DFT results

| Compound | Symmetry | Case | experimental value | Method | Remark | Result |
|---|---|---|---|---|---|---|
| Co4N | Pm-3m | - | Co4N (Pm-3m): ordered moment 1.48 μB (film, for Co, 300 K, XMCD) | PBEsol+SOC | - | near-Fermi-level density of states (DOS, window half-width ≈ 0.4 eV) 1.245 states/eV per atom; largest local spin magnetic moment μ_spin 1.911 μ_B; magnitude of the largest atomic orbital magnetic moment 0.150 μ_B |
| L12 TiRh₃ | - | -3% [111] uniaxial strain | unstrained TiRh3 (Pm-3m): volume 13.96 Å³/atom (diffraction) | PET-MAD-S 1.6 (machine-learned potential) | - | volume 13.8 Å3/atom |
| Ta₂Ru | I4/mcm | - | - | vdW-DF-C09 | - | calculated electronic band gap 0.00 eV |
| SrZrO3 | R-3 | - | SrZrO3 (Pnma): volume 13.79 Å³/atom (diffraction) | vdW-DF3-opt1 | - | volume 14.7 Å3/atom |
| LiK₂BiCl₆ | R3 | lattice fixed to that of LiAg₂BiCl₆ | - | PBEsol | without LO-TO splitting | maximum zone-center phonon frequency (no LO-TO splitting) 335 1/cm |
| Zr4VWN6 | C2/m | - | - | HISS | not the ground state | calculated electronic band gap 0.00 eV |
| Sc₃CdGa₂ | P4/mmm | - | - | r²SCAN | - | near-Fermi-level density of states (DOS, window half-width ≈ 0.2 eV) 0.555 states/eV per atom |
| MoAu2Ag | P4/mmm | - | - | r²SCAN | - | ΔE_f 0.13 eV per atom |
| NaSbSe2 | R-3m | +1.5% biaxial strain in the (11-20) plane, other dimensions held | - | HSE06 | without LO-TO splitting | maximum zone-center phonon frequency (no LO-TO splitting) 192 1/cm |
| RbBaSb | F-43m | - | - | r²SCAN | - | conduction-band effective mass 0.24 m_0 |
| ordered Rb₃AuI₀.₅Br₁.₅ | C2 | lattice fixed to that of Cs₆Au₂IBr₃ | - | DD-r2SCANH | - | calculated direct band gap 5.193 eV |
| RuNi₃Si₈ | Pm-3m | under biaxial strain of +1.6% in the (001) plane | - | TPSS | - | near-Fermi-level density of states (DOS, window half-width ≈ 0.4 eV) 0.242 states/eV per atom |